Calculated properties

Crystal	Space group	Case	Method	Result	experiment
YGaN2	P-4m2	-3% biaxial strain in the (001) plane	GW (G0W0@PBEsol)	computed smallest direct gap 2.707 eV	-
ordered Cd$_{0.5}$Zn$_{0.5}$Se	P3m1	in the MgZnSe$_{2}$ lattice	HSE03	computed band-gap energy 1.74 eV	unstrained Cd0.5Zn0.5Se (alloy, F-43m): band gap 2.1 eV (experimental value quoted from Adachi's 2009 compilation)